crystal & symmetry & case & functional & remark & result & experiment \\
\hline
Al-doped rutile TiO$_{2}$ with 2 Al replacing Ti and 1 O vacancy per 16 formula units & - & lowest-energy ordering sampled, (101) thin film, 50% of the misfit with MoO$_{2}$ accommodated elastically, P1 structure, undistorted rutile axes & r²SCAN+rVV10 & not checked against measurements; the rutile cell can't hold a distortion that may lower it; for one orientation of the dopants & lattice parameter along the a axis 4.589 Å; unit-cell edge length b 4.708 Å; length of lattice vector c 2.925 Å; V$_{cell}$/Z 31.58 Å³; max(abs(α − 90°), abs(β − 90°), abs(γ − 90°)) 1.6 deg & - \\
wurtzite ZnO doped with 33.3% Mg on the cation sites & - & (0001) film, in-plane biaxial strain -1%, a single quasi-random Zn$_{32}$Mg$_{16}$O$_{48}$ configuration & DFT-LDA & not checked against measurements & cell parameter a 3.173 Å; unit-cell dimension along the c axis 5.172 Å & - \\
La2Ni2I & P-6m2 & - & r²SCAN & without dispersion, so weakly bound layers or chains may lie too far apart & unit-cell edge length a 4.121 Å; length of lattice vector c 8.880 Å & a = 4.139, c = 8.814 Å (296 K, X-ray diffraction) \\
wurtzite Al$_{0.67}$Sc$_{0.33}$N doped with 8.33% Ga on the cation sites & - & (0001) film, in-plane biaxial strain +2%, a single quasi-random Al$_{28}$Sc$_{16}$Ga$_{4}$N$_{48}$ configuration & GGA-PBEsol & not checked against measurements & cell parameter a 3.337 Å; unit-cell dimension along the c axis 4.853 Å & - \\
layered hexagonal (held flat) AlN with Sc on 41.7% of the cation sites & - & clamped to the wurtzite phase's (0001) plane at 0% biaxial strain, one quasi-random Al28Sc20N48 cell & r²SCAN & not checked against measurements & cell parameter a 3.307 Å; unit-cell dimension along the c axis 4.508 Å & - \\
HfO$_{2}$:Lu (Pca2₁, 12.5% cation-site substitution, 3.12% of O sites vacant for charge balance) & - & fully relaxed Hf$_{28}$Lu$_{4}$O$_{62}$ supercell, one special quasi-random structure & GGA-PBEsol & not checked against measurements & cell parameter a 5.228 Å; cell parameter b 5.045 Å; unit-cell dimension along the c axis 5.092 Å & - \\
wurtzite AlN doped with 16.7% In on the cation sites & - & (0001) film, in-plane biaxial strain -2%, a single quasi-random Al$_{40}$In$_{8}$N$_{48}$ configuration & r²SCAN & not checked against measurements & cell parameter a 3.113 Å; unit-cell dimension along the c axis 5.166 Å & - \\
zinc blende AlN with Sr on 16.7% of the cation sites and Sn on 16.7% of the cation sites & - & stress-free, one quasi-random Al32Sr8Sn8N48 cell & GGA-PBEsol & not checked against measurements & cell parameter a 4.648 Å & - \\
zinc blende AlN with Mg on 2.08% of the cation sites and O on 2.08% of the anion sites & - & stress-free, one quasi-random Al47MgN47O cell & r²SCAN & not checked against measurements & cell parameter a 4.375 Å & - \\
polar orthorhombic (Pca21) ZrO2 with Gd on 6.25% of the cation sites and compensating vacancies on 1.56% of the O sites & - & (001) film at 0% biaxial strain, one quasi-random Zr30Gd2O63 cell & DFT-LDA & not checked against measurements & cell parameter a 5.216 Å; cell parameter b 5.043 Å; unit-cell dimension along the c axis 5.074 Å & - \\
Co & P63/mmc & under a constant hydrostatic tension of 2 GPa & GGA-PBEsol & - & unit-cell edge length a 2.464 Å; length of lattice vector c 3.980 Å & - \\
polar orthorhombic (Pca21) Hf$_{0.5}$Zr$_{0.5}$O$_{2}$ with Ge on 6.25% of the cation sites & - & (001) film, in-plane biaxial strain -3%, a single quasi-random Hf$_{15}$Zr$_{15}$Ge$_{2}$O$_{64}$ configuration & GGA-PBEsol & not checked against measurements & cell parameter a 5.109 Å; cell parameter b 4.864 Å; unit-cell dimension along the c axis 5.158 Å & - \\